At the GFN1-xTB (tight binding) level, Si5Ge3 [P-43m] (remark: without LO-TO splitting) shows a highest Γ-point phonon frequency of 412 cm⁻¹.

According to SevenNet-l3i5 (machine-learned potential), In2ScAlO6 [R-3, No. 148] (remark: without LO-TO splitting) has a highest Γ-point phonon frequency of 645 cm⁻¹.

At the revPBE level, ZrGeN2 [R-3m] (remark: without LO-TO splitting) shows a highest Γ-point phonon frequency of 527 cm⁻¹.

At the PET-OMat-S (machine-learned potential) level, Cr3GaP [P-421m, No. 113] (remark: without LO-TO splitting) shows a highest Γ-point phonon frequency of 470 cm⁻¹.

At the DFT-LDA level, Ga3P2As [P3m1, No. 156] (uniaxial strain ∥ [0001]: +2.25%) (remark: without LO-TO splitting) shows a highest Γ-point phonon frequency of 361 cm⁻¹.

According to SevenNet-0 (machine-learned potential), CoRh2Ni3Al6 [Pmm2, No. 25] (remark: without LO-TO splitting) has a highest Γ-point phonon frequency of 359 cm⁻¹.

According to PET-OMAD-S+D3(BJ) (machine-learned potential), GeSSe [P3m1, No. 156] (remark: without LO-TO splitting) has a highest Γ-point phonon frequency of 356 cm⁻¹.

According to PET-MAD-S 1.6+D3(BJ) (machine-learned potential), sulphotsumoite (Bi3Te2S) (remark: without LO-TO splitting) has a highest Γ-point phonon frequency of 221 cm⁻¹.

According to PET-OMat-S (machine-learned potential), Ta2NbN3 [P-3m1] (remark: without LO-TO splitting) has a highest Γ-point phonon frequency of 538 cm⁻¹.

According to MACE-MPA-0 (machine-learned potential), LaTiSc2O6 [I-42m, No. 121] (remark: without LO-TO splitting) has a highest Γ-point phonon frequency of 798 cm⁻¹.

At the MACE-MPA-0 (machine-learned potential) level, KYHf2Se6 [Amm2, No. 38] (remark: without LO-TO splitting) shows a highest Γ-point phonon frequency of 224 cm⁻¹.

According to DFT (PBE), Na6LiAuS4 [C2/m, No. 12] (remark: without LO-TO splitting) has a highest Γ-point phonon frequency of 490 cm⁻¹.

According to SevenNet-l3i5 (machine-learned potential), ZrMoTi2O8 [C222, No. 21] (remark: without LO-TO splitting) has a highest Γ-point phonon frequency of 741 cm⁻¹.

At the DFT (PBE) level, CaCdAsBr [P-6m2, No. 187] (remark: without LO-TO splitting) shows a highest Γ-point phonon frequency of 211 cm⁻¹.

At the DFT-LDA level, Mg2Bi [I4/mmm, No. 139] (remark: without LO-TO splitting) shows a highest Γ-point phonon frequency of 216 cm⁻¹.

At the Tersoff (force field) level, wurtzite GaAs [P63mc, No. 186] (+3.6% [11-20] uniaxial strain, lateral dimensions fixed) (remark: without LO-TO splitting) shows a highest Γ-point phonon frequency of 334 cm⁻¹. In the lab, GaAs (P63mc) shows a highest zone-centre phonon of 267 cm⁻¹ (nanostructure, Raman scattering at room temperature).

According to r2SCAN meta-GGA, FeSi-type RuSi (+0.75% biaxial strain parallel to (001)) (remark: without LO-TO splitting) has a highest Γ-point phonon frequency of 443 cm⁻¹.

According to PET-OMAD-S (machine-learned potential), ordered Ba0.5Ca0.5Si2 [P2/m, No. 10] (remark: without LO-TO splitting) has a highest Γ-point phonon frequency of 433 cm⁻¹.

According to PET-OMat-S (machine-learned potential), LaCeAl2Sn2 [P-6m2, No. 187] (remark: without LO-TO splitting) has a highest Γ-point phonon frequency of 307 cm⁻¹.

At the r2SCAN meta-GGA level, WMoO6 [Amm2] (+2% biaxial strain in the (001) plane) (remark: without LO-TO splitting) shows a highest Γ-point phonon frequency of 927 cm⁻¹.

At the PET-MAD-S 1.6 (machine-learned potential) level, WNb [Pm-3m] (at 4 GPa) (remark: without LO-TO splitting) shows a highest Γ-point phonon frequency of 195 cm⁻¹.

According to r2SCAN meta-GGA, Ga3As2Sb [P3m1, No. 156] (remark: without LO-TO splitting) has a highest Γ-point phonon frequency of 259 cm⁻¹.

At the SevenNet-l3i5 (machine-learned potential) level, B1 CdS (remark: without LO-TO splitting) shows a highest Γ-point phonon frequency of 111 cm⁻¹. In the lab, CdS (F-43m) shows a highest zone-centre phonon of 246 cm⁻¹ (film, 4.1 nm, 100 K, in situ resonant Raman).

At the DFT-LDA level, AlBN2 [P3m1, No. 156] (P = 4 GPa) (remark: without LO-TO splitting) shows a highest Γ-point phonon frequency of 1049 cm⁻¹.

At the DFT-LDA level, AgGaO2 [P4/mmm] (remark: without LO-TO splitting) shows a highest Γ-point phonon frequency of 663 cm⁻¹. In experiments on AgGaO2 (3-layer polytype, R-3m), the highest zone-centre phonon is 674 cm⁻¹ (powder, Raman).

At the DFT (PBE) level, HfNiGe [F-43m, No. 216] (-1% biaxial strain parallel to (001)) (remark: without LO-TO splitting) shows a highest Γ-point phonon frequency of 246 cm⁻¹.

According to MACE-MPA-0 (machine-learned potential), ordered Hg0.5Zn0.5S0.625Se0.375 [Cm, No. 8] (remark: without LO-TO splitting) has a highest Γ-point phonon frequency of 285 cm⁻¹.

At the DFT (PBE) level, YGaN2 [I41/amd, No. 141] (remark: without LO-TO splitting) shows a highest Γ-point phonon frequency of 619 cm⁻¹.

According to MACE-MPA-0 (machine-learned potential), Cr2SeTe [Pmn21] (remark: without LO-TO splitting) has a highest Γ-point phonon frequency of 201 cm⁻¹.

According to DFT (PBE), ordered Cd0.25Zn0.75S [P3m1, No. 156] (+1.5% (10-10) biaxial strain, out-of-plane dimension fixed) (remark: without LO-TO splitting) has a highest Γ-point phonon frequency of 311 cm⁻¹.

According to DFT (PBE), Zn2PCl [P-4m2] (remark: without LO-TO splitting) has a highest Γ-point phonon frequency of 351 cm⁻¹.

At the SevenNet-0 (machine-learned potential) level, AuInZr2O6 [Pmm2, No. 25] (remark: without LO-TO splitting) shows a highest Γ-point phonon frequency of 541 cm⁻¹.